Computed values

Calculations on the (11-20) surface plane of InAl3N2As2 (space group P3m1) (3.6 Å film) with HSE12s (remark: doubtful: this k-mesh is coarse for a metal) yield an electron affinity (EA) of 3.25 eV.
With GGA-PBEsol, we obtain for the (110) surface plane of Co4Ni (space group I4/m) (7.7 Å film) a ⟨d_NN⟩ of 2.360 angstrom, a film thickness measured between the outermost atomic centers of 6.727 angstrom and a separation of the closest pair of atoms of 2.306 angstrom.
Calculations on the (100) surface plane of In3BiSe (space group P2_1/m) (6.5 Å film) with PBEsol+D3(BJ) (remark: doubtful: it includes the strain energy of another functional's geometry) yield a surface energy of 0.60 J m-2.
With r²SCAN, we obtain for K2SrZn2Se3S (space group Cm) (remark: doubtful: the cell and its end members may not have kept one structure) an alloy formation enthalpy from the C2/m parent compounds K2SrZn2S4 and K2SrZn2Se4 of 8.408 meV per atom.
With GGA-PBEsol, we obtain for Cu on the Ni site (Cu_Ni) in ScRhNi4 (space group F-43m) (1 in 16) a unit-cell parameter a of 6.660 angstrom, an average distance from the dopant site to its 6 nearest neighbors of 2.371 angstrom and a relative variation of the volume per atom of 0.420 %.
Calculations on Mn on the Ti site (Mn_Ti) (3-fold site) in Hf2Ti3N4 (space group P-3m1) (1 in 12) with SevenNet-0 (machine-learned potential) yield an energy of substitution of 1.85 eV.
Calculations on AgAu3GeSb3 (space group Pm-3m) with vdW-DF-C09 (remark: doubtful: it includes the strain energy of another functional's geometry) yield an alloy formation enthalpy from the Pm-3m parent compounds Au4GeSb3 and Ag4GeSb3 of -0.232 meV per atom.
With HSE, we obtain for Cs3KNa2P3H3 (space group R3) a crystal density of 2.737 g cm⁻³, a ⟨d_NN⟩ of 2.286 angstrom, a unit-cell parameter a of 9.093 angstrom, a unit-cell parameter c of 14.74 angstrom, an average distance from Na to its 6 nearest neighbors of 3.144 angstrom and an average distance from K to its 6 nearest neighbors of 3.219 angstrom.
With PET-OMAD-S (machine-learned potential), we obtain for Ba3Sr2Ca (space group Pm) a formation energy per atom of 0.02 eV/atom.
Calculations on Fr2BiF6 (space group P-3m1) with HSE (remark: doubtful: the average over energy may be far from the value at the Fermi level itself, and can even change the other way) yield a density of states within about 0.2 eV of the Fermi energy of 0.561 states/eV per atom.
Calculations on a neutral P vacancy in Ti5P3 (space group P63/mcm) (32-atom cell, P-rich) with r2SCAN+D3(BJ)-ATM yield an E_f of 4.36 eV.
Calculations on the (10-10) surface plane of Ge2Si (space group P-3m1) (6.8 Å film, hydrogen-capped) with r²SCAN yield an IP of 4.93 eV.
With r2SCAN+rVV10, we obtain for Ca3Co2O6 (space group R-3c) a largest local spin magnetic moment μ_spin of 2.909 μ_B. As measured, it has an ordered moment of 5.25 μB (trigonal, single crystal, for Co, magnetometry).
Calculations on MgIn2Ga (space group F222) with GGA-PBEsol yield a volume of 22.0 A^3/atom.
With r2SCAN+rVV10, we obtain for a neutral Ga vacancy (V_Ga) in Fe7Ga (space group I4/mmm) (32-atom cell, Ga-rich) (remark: doubtful: it includes the strain energy of another functional's geometry) an E_f of 2.96 eV.
Calculations on a neutral Zr vacancy (V_Zr) (site 2 of 3) in Zr5C3N2 (space group R-3m) (40-atom cell, from the pure elements) with r2SCAN+SOC (remark: doubtful: it includes the strain energy of another functional's geometry) yield an E_f of 5.96 eV.
With mBEEF, we obtain for CdZn4S2Se3 (space group R3m) (remark: doubtful: it includes the strain energy of another functional's geometry) a formation energy per atom of -0.76 eV/atom.
Calculations on Zn on the Al site (Zn_Al) (next to 1 C and 3 N) in Al6C3N2 (space group R-3m) (1 in 24) with r²SCAN yield a unit-cell parameter a of 3.260 angstrom, a unit-cell parameter c of 40.37 angstrom, an average distance from the dopant site to its 4 nearest neighbors of 2.093 angstrom and a relative variation of the volume per atom of 0.497 %.
With GGA-PBEsol, we obtain for a neutral O vacancy (V_O) in MnB2GeO6 (space group R-3) (40-atom cell) a M_tot per cell of 20 μ_B and a largest local spin magnetic moment μ_spin of 4.331 μ_B.
Calculations on Ag on the Cu site (Ag_Cu) in RbK3Cu2As2 (space group Pm) (1 in 8) with r²SCAN yield an energy of substitution of -0.14 eV.
With GGA-PBEsol, we obtain for BaCa2Zn11 (space group Immm) a calculated VBM–CBM gap of 0.00 eV.
With GGA-PBEsol, we obtain for RhNiCuZn (space group F-43m) a wavenumber of the lowest-lying optical phonon at the Brillouin zone centre (negative if imaginary) of 174.8 1/cm.
Calculations on a neutral Ta vacancy in TaWMo2C4 (space group P3m1) (32-atom cell) with BLYP yield a density of states within about 0.4 eV of the Fermi energy of 0.249 states/eV per atom.
Calculations on Ge on the Sb site (Ge_Sb) (next to 2 Al and 2 Ga) in GaAl4P2Sb3 (space group Cm) (1 in 9) with HSE yield a calculated largest energy gap near the Fermi level of 1.107 eV and a calculated energy separation between the highest filled and lowest empty states of 0.000 eV.